## barium stannate (BaSnO3) (No. 221), at 12 GPa
r²SCAN results
νH: 0.259
aggregate compressional wave velocity VP: 7.048 km s⁻¹
transverse elastic wave velocity in the polycrystal: 4.018 km s⁻¹
Debye temperature (elastic): 561.8 K
experimental value: BaSnO3 (Pm-3m): transverse speed of sound = 3.81 km/s (at 95% of the theoretical density, at room temperature, by ultrasonic pulse-echo, on a sintered polycrystal); BaSnO3 (cubic, Pm-3m) at ambient pressure: Poisson's ratio = 0.22 (ceramic), longitudinal speed of sound = 6373 m/s (ceramic, ultrasonic pulse-echo), Debye temperature = 522 K (ceramic, from elastic constants, about 95% dense, ultrasonic pulse-echo)

## lithium nitride (Li3N) (No. 221)
PBEsol results
νH: 0.252
aggregate compressional wave velocity VP: 8.602 km s⁻¹
transverse elastic wave velocity in the polycrystal: 4.952 km s⁻¹
Debye temperature (elastic): 674.7 K
experimental value: Li3N (alpha, hexagonal, P6/mmm): Debye temperature = 670 K (single crystal, calorimetric, heat-pulse relaxation calorimetry)

## K2NbRuO6 (No. 225)
PBEsol results
νH: 0.246
aggregate compressional wave velocity VP: 8.287 km s⁻¹
transverse elastic wave velocity in the polycrystal: 4.812 km s⁻¹
Debye temperature (elastic): 694.0 K

## Ta6PtAl (No. 200)
PBEsol results
νH: 0.299
aggregate compressional wave velocity VP: 4.714 km s⁻¹
transverse elastic wave velocity in the polycrystal: 2.526 km s⁻¹
Debye temperature (elastic): 326.7 K

## ZrAu3S4 (P-43m)
PBEsol results
νH: 0.295
aggregate compressional wave velocity VP: 2.760 km s⁻¹
transverse elastic wave velocity in the polycrystal: 1.488 km s⁻¹
Debye temperature (elastic): 168.6 K

## NaBaP (F-43m)
LDA results
νH: 0.332
aggregate compressional wave velocity VP: 3.823 km s⁻¹
transverse elastic wave velocity in the polycrystal: 1.917 km s⁻¹
Debye temperature (elastic): 204.6 K

## Rb2NbCl6 (No. 225)
PBEsol results
νH: 0.274
aggregate compressional wave velocity VP: 2.727 km s⁻¹
transverse elastic wave velocity in the polycrystal: 1.521 km s⁻¹
Debye temperature (elastic): 167.6 K

## ZrIr3Ga2 (No. 123), at 5 GPa
HSE06 results
νH: 0.315
aggregate compressional wave velocity VP: 5.205 km s⁻¹
transverse elastic wave velocity in the polycrystal: 2.705 km s⁻¹
Debye temperature (elastic): 368.3 K

## LiTiRhSn (No. 216)
LDA results
νH: 0.302
aggregate compressional wave velocity VP: 5.583 km s⁻¹
transverse elastic wave velocity in the polycrystal: 2.975 km s⁻¹
Debye temperature (elastic): 404.2 K

## tin ditelluride (SnTe2) (No. 205), started as Pbca
rVV10 results
νH: 0.441
aggregate compressional wave velocity VP: 2.560 km s⁻¹
transverse elastic wave velocity in the polycrystal: 0.834 km s⁻¹
Debye temperature (elastic): 84.44 K

## Hf4BC3 (Pm-3m)
r²SCAN results
νH: 0.214
aggregate compressional wave velocity VP: 6.026 km s⁻¹
transverse elastic wave velocity in the polycrystal: 3.635 km s⁻¹
Debye temperature (elastic): 511.8 K

## Sc4SiTe3 (No. 221)
PBEsol results
νH: 0.272
aggregate compressional wave velocity VP: 4.963 km s⁻¹
transverse elastic wave velocity in the polycrystal: 2.776 km s⁻¹
Debye temperature (elastic): 322.2 K